1. Cd2F6KRb in Fm-3m, No. 225: PET-OMat-S (machine-learned potential) wavenumber of the lowest-lying optical phonon at the Brillouin zone centre (negative if imaginary) -81.92 cm^-1
2. GePt2SiTi2 in P-4m2, No. 115, uniaxial strain ∥ [100]: -1.2%: r²SCAN volume 17.1 Å³/atom
3. N3NbTa2 in Pmm2, No. 25, uniaxially strained by +3% along [010], zero transverse strain: GGA-PBE DOS near EF (about ±0.4 eV) 0.121 states/eV per atom
4. 4H-tin disulfide in P63mc, No. 186: PBE+D3(BJ) wavenumber of the lowest-lying optical phonon at the Brillouin zone centre (negative if imaginary) 29.03 cm^-1, mean clamped-ion dielectric constant 7.939 [measured: SnS2 (P-3m1): electronic permittivity = 5.7 (along c)]
5. HfN5Zr4 in R-3m, No. 166, uniaxial strain ∥ [0001]: -1.5%: PET-MAD-S 1.6 (machine-learned potential) energy difference ΔE with respect to the unstrained lattice 2.209 meV per atom, uniaxial normal stress (compression negative) -3.850 GPa
6. Al3As2P in Cm, No. 8: GGA-PBE (remark: doubtful: it includes the strain energy of another functional's geometry) configurational energy (Imm2 ordering taken as zero) 1.926 meV per atom
7. Cl6Cs2HfW in P-3m1, No. 164: PET-MAD-S 1.6 (machine-learned potential) formation enthalpy -1.52 eV per atom
8. Cu2OSe in C2, No. 5: PET-OMat-S (machine-learned potential) (remark: without LO-TO splitting) maximum zone-center phonon frequency (no LO-TO splitting) 442 cm^-1